3R-S$_2$W
functional: MACE-MPA-0+D3(BJ) (machine-learned potential)
remark: without LO-TO splitting
ω$_{max}$(Γ): 428 cm-1
observed: S2W (P63/mmc): highest zone-centre phonon 438.3 cm⁻¹ (powder, 300 K, infrared reflectance)

SiO2 (Cc), +1.6% biaxial strain in the (010) plane
functional: r2SCAN+D4
remark: without LO-TO splitting
ω$_{max}$(Γ): 1252 cm-1
observed: unstrained SiO2 (P42/mnm): highest zone-centre phonon 966.2 cm⁻¹ (Raman)

AlCd$_2$NO$_2$ (Cmc2$_1$)
functional: DFT (PBEsol)
remark: without LO-TO splitting
ω$_{max}$(Γ): 771 cm-1

AuAlS2 (P2/c)
functional: N12
remark: without LO-TO splitting
ω$_{max}$(Γ): 442 cm-1